compound  symmetry  case  theory  remark  result  experiment
MgZn5O6  P31m  +2% biaxial strain in the (10-10) plane, other dimensions held  DFT (PBEsol)  -  energy relative to the unstrained cell 8.302 meV/atom; mean in-plane stress, positive in tension 5.715 GPa  -
ordered Si0.5Ge0.5  Ama2  -2% uniaxial strain along [010]  Tersoff (force field)  without LO-TO splitting  highest zone-center phonon frequency 503 cm⁻¹  Si0.5Ge0.5 (diamond-type random alloy, Fd-3m): highest zone-centre phonon 490 cm⁻¹ (film, 300 K, Raman scattering)
RuNi6Al  P4/mmm  +0.8% uniaxial strain along [110]  DFT (PBE)  -  density of states within about 0.2 eV of the Fermi level 1.079 states/eV per atom; spin polarisation near the Fermi level -19.71 %; largest spin moment on one atom 1.305 μB; energy relative to the unstrained cell 0.276 meV/atom; uniaxial stress, positive in tension 1.091 GPa  -
ordered Ga0.625Al0.375Te  P3m1  -  PET-OMat-S+D3(BJ) (machine-learned potential)  -  formation energy -0.31 eV per atom  -
InAlPAs  R3m  -  DFT (PBEsol)  -  calculated band gap 0.75 eV  -
In2MnF4  I4/mmm  -  r2SCAN meta-GGA  -  hole mass (harmonic mean over directions) 1.202 m_e; largest spin moment on one atom 4.219 μB  -
Ag (metallic silver)  -  -  DFT (PBE)  -  Poisson's ratio (Hill average) 0.384; longitudinal speed of sound in a polycrystal 3.684 km/s; transverse speed of sound in a polycrystal 1.601 km/s; elastic Debye temperature 206.4 K  Poisson's ratio 0.38 (bulk), longitudinal speed of sound 3.646 km/s (298 K, quasi-isotropic), transverse speed of sound 1690 m/s (fcc), Debye temperature 225 K (compiled low-temperature limit)
LiYPCl  R3m  +1.5% biaxial strain in the (0001) plane  PBE+D3(BJ)  -  mean electron effective mass 0.82 electron masses  -
Ni  Fm-3m  -  WC  -  density of states within about 0.2 eV of the Fermi level 1.620 states/eV per atom; mean Fermi velocity 2.911 10⁵ m/s; spin polarisation near the Fermi level -78.86 %; largest spin moment on one atom 0.642 μB  ordered moment 0.62 μB (for Ni, neutron scattering)
Mg2PBr  P-6m2  +3% shear strain between [1-100] and [11-20]  HSE06@PBE  -  calculated smallest direct gap 1.603 eV  -
Bi5SbS9  -  sheet  DFT (PBE)  -  ionization potential 6.19 eV  -
AuScO3  C2/c  -  DFT (PBE)  -  volume 13.4 Å³ per atom  -
CoPtNi4Cu2  P3m1  at 7.5 GPa  DFT (PBEsol)  -  volume 11.1 Å³ per atom  -
Al2SeS  -  sheet, +2% biaxial strain in its plane  DFT (PBE)  -  mean electron effective mass 0.49 electron masses  -
Cd4Hg2SSe5  P3m1  -  HSE06+D3(BJ)  -  calculated smallest direct gap 0.792 eV  -
ordered Sn0.375Ge0.625  Pm  -  rev-vdW-DF2  doubtful: it includes the strain energy of another functional's geometry  formation energy 0.06 eV per atom  -